Calculated properties

formula & symmetry & case & method & result & lab value \\
\hline
Bi3SbS6 & P21/m & - & r2SCAN+rVV10 & cell volume per atom 25.9 Å³/atom & - \\
Ag$_2$Sc & I4/mmm, no. 139 & - & r2SCAN, harmonic & lowest optical phonon frequency ω$_{opt}$(Γ) in r2SCAN (< 0 if imaginary) 124 cm-1; r2SCAN maximum zone-center phonon frequency without the nonanalytic correction 213 cm-1; ω$_{min}$ at cell-doubling q-points (r2SCAN, negative if imaginary) 32 cm-1; largest imaginary phonon frequency (r2SCAN, given as negative, 0 if none) 0 cm-1; maximum phonon frequency (r2SCAN) 247 cm-1; mode-averaged phonon frequency ω$_{avg}$ from the r2SCAN meta-GGA 136 cm-1 & - \\
Al$_2$Ni$_5$Zn & Cmmm, no. 65 & - & r2SCAN & current spin polarization P (majority minus minority) 0.00 %; lowest Drude plasma frequency in any crystal direction 2.68 eV; maximum plasma frequency over all directions 3.96 eV; resistivity–mean free path product 22.8 10⁻¹⁶ Ω m²; resistivity × electron MFP, best axis 16.8 10⁻¹⁶ Ω m²; ρλ figure of merit along the least favorable axis 32.2 10⁻¹⁶ Ω m² & - \\
CaMg$_2$P$_2$ & P$\bar{3}$m1, no. 164 & - & an optimally tuned hybrid (PBE-based) & excess of the minimum direct energy gap over E$_g$ as predicted by the optimally tuned hybrid 1.13 eV; tuned percentage of short-range HF exchange 26.6 %; spread Ω of the Wannier function used in the optimal tuning 3.03 Å² & - \\
Ca3ZnO & Pm-3m & - & r2SCAN+rVV10 & bulk modulus K 53 GPa & - \\
Zn2VN3 & Cmc21 & no spin & HSE06 & calculated E$_{gap}$ 2.47 eV & Zn2VN3 (alloy, P63mc): band gap 2.15 eV (film, optical transmittance edge) \\
MgTi4N5 & I4/m & - & r2SCAN & r2SCAN logarithmically averaged phonon energy ħω_log 36.8 meV; r2SCAN London penetration depth λ$_L$ in the clean limit 47 nm; intrinsic coherence length ξ$_0$ from r²SCAN 237 nm; spread of SC gap Δ(k) over the FS, r2SCAN 57 %; λ$_{ep}$⟨(ħω)²⟩ with the r²SCAN functional 962 meV² & - \\
AgCuCdSnSe4 & I-4 & - & r2SCAN & formation energy per atom -0.43 eV/atom & - \\